Compound	Space group	System	Method	Remark	Result	observed
hafnium tungsten oxide HfWO4	Cmmm, orthorhombic	(010) facet, 3.5 Å film	DFT-r2SCAN	-	work function φ 4.80 eV	-
SnGe2Te3	Cm	-	DFT-PBE	-	calculated band gap Eg 0.26 eV	-
barium zirconium sulfide(11-20) surface	P3m1, trigonal	8.9 Å film	HSE06@PBE	-	calculated minimum direct band gap 2.783 eV	bulk BaZrS3 (distorted perovskite, Pnma): band gap = 1.81 eV (ceramic, 300 K, photoluminescence)
SnHgCO	R3m, rhombohedral	-	SevenNet-0 (machine-learned potential)	-	elastic modulus C44 31.40 GPa; Hill-averaged Poisson ratio 0.337; polycrystalline P-wave velocity 4.370 km/s; vt (polycrystal) 2.165 km/s; Debye temperature derived from elastic moduli 281.6 K	-
Ge3Si	P3m1, trigonal	neutral silicon-on-germanium antisite (site 6 of 6), 32-atom cell	DFT-PBEsol	-	average outward displacement of the defect's nearest neighbors -0.035 Å; max. displacement of host atoms 0.043 Å	-
Nowotny–Juza lithium zinc nitride	-	-	MS2	doubtful: it includes the strain energy of another functional's geometry	heat of formation -0.23 eV per atom	formation enthalpy = -137 kJ/mol (powder, high-temperature oxide melt drop solution calorimetry)
K2Pb2PSb	P3m1	-	MACE-MPA-0 (machine-learned potential)	-	heat of formation -0.26 eV per atom	-
cupric oxide(101) surface	P42/mmc, tetragonal	5.1 Å film	DFT-PBEsol	-	calculated band gap Eg 0.00 eV	-